Q: What does PET-MAD-S 1.6 (machine-learned potential) give for PdSe (P6_3/mmc, hexagonal)?
A: The atomic volume is 18.5 Å3/atom.
In the lab, PdSe (P42/mbc) shows a volume of 19.50 Å³/atom (153 K, diffraction).

Q: What does PBE give for Ga3AlP2As2 (Pm, monoclinic) (with +1.6% equibiaxial strain parallel to (001) in the ordered crystal's frame)?
A: The unit cell dimension a is 5.703 angstrom, the unit-cell parameter b is 4.040 angstrom and the c is 7.899 angstrom.